1. anti-rutile Ti2N, biaxially strained by -1% in the (110) plane: GFN1-xTB (tight binding) energy relative to the unstrained structure 1.429 meV atom⁻¹, average in-plane stress (tensile positive) -1.969 GPa
2. NaBrCl2 in R-3m: HISS (remark: doubtful: it relaxed to a cell whose proportions differ from the given one's by over 8%) theoretical smallest valence-to-conduction band gap at the same k-point 4.364 eV, hole effective mass (harmonic mean over directions) 1.457 m_0, elastic stiffness constant C11 -3.84 GPa, elastic stiffness constant C12 25.39 GPa, elastic stiffness constant C13 14.89 GPa, elastic stiffness constant C33 37.39 GPa
3. Ga2AlBSb4 in P3m1, +1% biaxial strain in the (0001) plane: DFT (PBEsol) volume per atom 26.3 A^3/atom
4. Hf2Pt2GaSb in I-42d: r²SCAN+D3(BJ) volume per atom 20.1 A^3/atom
5. LaPtSb in F-43m: DFT (PBEsol) ν (Hill average) 0.347, polycrystalline longitudinal sound velocity 3.798 km s⁻¹, S-wave velocity of the polycrystalline material 1.840 km s⁻¹, Debye characteristic temperature from elastic data 208.4 K
6. MgIrAgIn in F-43m: DFT (PBEsol) bulk resistivity at room temperature 8.8 micro-ohm cm
7. ordered Cs0.25K0.75Cl in Cmmm, biaxially strained by +4.5% in the (010) plane: M11 theoretical band gap 10.30 eV
8. V2PdGa in P4/mmm: r2SCAN meta-GGA in-plane ρλ product 6.336 10⁻¹⁶ Ω m², product of resistivity and electron mean free path along the c direction 11.83 10⁻¹⁶ Ω m²
9. W3MoGeSi7 in P4mm: DFT (PBEsol) enthalpy of formation -0.44 eV per atom
10. rocksalt SrO, uniaxial strain ∥ [111]: -2.4%: PET-MAD-S 1.6 (machine-learned potential) volume per atom 17.0 A^3/atom; vs measured: unstrained SrO (Fm-3m): volume 17.19 Å³/atom (298 K, diffraction)
11. Ti3FeRh2 in P4/mmm: HSE03 (remark: doubtful: the cells may be in different spin or electronic states, so their differences needn't come from the stated change; without LO-TO splitting) highest optical phonon frequency at Γ 339 cm-1
12. Y2BiO2 in I4/mmm, uniaxial strain ∥ [100]: +4.5%: DFT (PBEsol) density of states within about 0.2 eV of the Fermi energy 0.130 states/eV per atom, longitudinal stress in uniaxial tension (+) or compression (−) 3.854 GPa
13. Te4Sb3AsI4 in Cm: DFT-LDA theoretical smallest valence-to-conduction band gap at the same k-point 0.780 eV
14. FeNO2F6 in Cmmm, at p = 6 GPa: HSE06+D3(BJ) max. atomic spin moment m_s 2.561 μB
15. InAl2N3 in P3m1, uniaxial strain ∥ [0001]: +3%: r2SCAN meta-GGA energy relative to the unstrained structure 12.12 meV atom⁻¹, longitudinal stress in uniaxial tension (+) or compression (−) 10.93 GPa
16. Y2NaAgS4 in Pm: PET-OMat-S (machine-learned potential) volume per atom 23.9 A^3/atom